We ran r2SCAN on LuMoO4 in C2/c and found that its direction-averaged CLTE at 300 K (full QHA with r2SCAN) is 7.4 ppm/°C and its percentage of the positive CTE contribution offset by negative-Grüneisen modes at 300 K (r2SCAN) is 0.00 %.
In the lab, CaTiO3 (Pnma) shows a band gap of 3.5 eV (orthorhombic perovskite). When orthorhombic CaTiO3 in Pnma is calculated with HSE06, the computed Eg is 3.92 eV.
When Mg2NbN3 in Cmc21 is calculated with HSE06, the computed Eg is 3.80 eV.
We ran DD-RSH-CAM with spin-orbit coupling on GeSiSe3 in C2/m and found that its computed excess of the smallest direct bandgap over the fundamental bandgap at the DD-RSH-CAM level is 0.03 eV.
We ran r2SCAN+rVV10 on Rb2Sb4S7 in P21/c and found that its mass density is 4.00 g/cm³, its ΔE vs. competing phases is 6 meV atom⁻¹ and its cohesive energy of the solid is 3.31 eV atom⁻¹.
When TiSn3O8 in Immm is calculated with DD-r2SCANH with spin-orbit coupling, the computed Eg is 4.63 eV.
We ran r2SCAN on CsCr2Se4 in P2/m and found that its mass density is 4.65 g/cm³, its ΔE vs. competing phases is 28 meV atom⁻¹, its cohesive energy of the solid is 3.49 eV atom⁻¹ and its total density of states (TDOS) at EF is 0.35 per eV per atom.
We ran r2SCAN on ScAl2CON in P3m1 and found that its computed Kane energy at the minimum direct band gap is 0.02 eV.
When ZrFeCo in Imma is calculated with r2SCAN+DMFT at 600 K with a fixed double counting, the relative change in resistivity for a tenfold reduction in the assumed scattering rate is 39 % and the κel (DMFT, PM phase, T = 600 K) is 15.7 W m-1 K-1.
We ran HSE06 on Cu2ZnSiTe2Se2 in C2 and found that its magnetic moment per atom is 0.00 μ_B/atom.
When Sb2OS2 in P-1 is calculated with r2SCAN, the computed Kane energy at the minimum direct band gap is 0.12 eV.
We ran r2SCAN on CuBe2GaS4 in I-42m and found that its r2SCAN-calculated ε_inf is 5.99.